Calculated properties

Crystal & Space group & System & Theory & Volume [Å³ per atom] & lab value \\
\hline
Cd2MgSe2Te & P3m1, No. 156 & - & GGA-PBEsol & 30 & - \\
GaBP2 & P3m1, No. 156 & +1.6% isotropic strain within the (10-10) plane & GGA-PBEsol & 16 & - \\
MgAgAsO4 & Cmcm, No. 63 & - & PET-OMat-S (machine-learned potential) & 13 & - \\
RbGaO2 & I-42d, No. 122 & - & MACE-MPA-0 (machine-learned potential) & 17 & - \\
BeCdGeTe4 & I-4, No. 82 & - & GGA-PBEsol & 29 & - \\
Ru4NiPd3P4 & P-43m, No. 215 & - & r2SCAN+rVV10 & 14 & - \\
PtHg2Zn3 & P4/mmm & - & GGA-PBEsol & 17 & - \\
Y4As3S & Cmmm & - & PET-OMAD-S (machine-learned potential) & 23 & - \\
wurtzite ZnO & P63mc & - & GGA-PBEsol & 12 & volume 11.90 Å³/atom (293 K, diffraction) \\
CuAu2SbSe4 & I-4, No. 82 & - & HSE06 & 26 & - \\
AgCdPO4 & I-4, No. 82 & - & optB88-vdW & 16 & - \\
BaSi2 & P4332 & -1.2% biaxial strain in the (001) plane & HSE06 & 25 & unstrained BaSi2 (P-3m1): volume 25.20 Å³/atom (diffraction) \\
MoRh & P4/mmm, No. 123 & - & HSE06 & 14 & - \\
Zr2CoSi2 & C2/m & - & PET-OMat-S (machine-learned potential) & 16 & - \\
CsRhTe2 & R-3m, No. 166 & - & r²SCAN & 31 & - \\
Al2In2N2PAs & Pmm2 & - & LDA & 17 & - \\
delafossite YCuO2 & R-3m, No. 166 & - & SG4 & 15 & - \\
Hf3NbC2Si2 & P3m1, No. 156 & - & PET-OMat-S (machine-learned potential) & 15 & - \\
In5As3Sb2 & R3m & - & r2SCAN+D3(BJ)+SOC & 31 & - \\
Ca2N2S & C2/c & -0.8% uniaxial strain along [010] & HSE06 & 18 & - \\
wurtzite GaAs & - & +3% isotropic strain within the (11-20) plane & GFN1-xTB (tight binding) & 25 & unstrained GaAs (F-43m): volume 22.59 Å³/atom (diffraction) \\
HfTiMnNi & P4mm, No. 99 & - & AM05 & 14 & - \\
Ru2PtAl3 & Cmmm, No. 65 & under 4.5 GPa pressure & HSE03 & 13 & - \\
Ta2InAl & I-4m2 & - & mBEEF & 18 & - \\
B2 CoFe & - & - & rev-vdW-DF2 & 11 & volume 11.66 Å³/atom (diffraction) \\
B2 CoAl & Pm-3m, No. 221 & +1% isotropic strain within the (111) plane & HSE03 & 11 & - \\
Mg3BN3 & P63/m, No. 176 & - & r²SCAN & 10 & Mg3BN3 (P63/mmc): volume 12.46 Å³/atom (diffraction) \\
SrAuP & P-6m2, No. 187 & - & LDA & 22 & - \\
Co2Fe3 & C2/m, No. 12 & -1.2% isotropic strain within the (001) plane & MEAM (force field) & 11 & - \\
Ga2AlNP2 & Imm2, No. 44 & under 8 GPa pressure & PET-OMat-S (machine-learned potential) & 16 & - \\
In2AlP2Sb & P3m1, No. 156 & - & LDA & 26 & - \\
YScNi4Ga2 & P-6m2, No. 187 & - & r²SCAN & 15 & - \\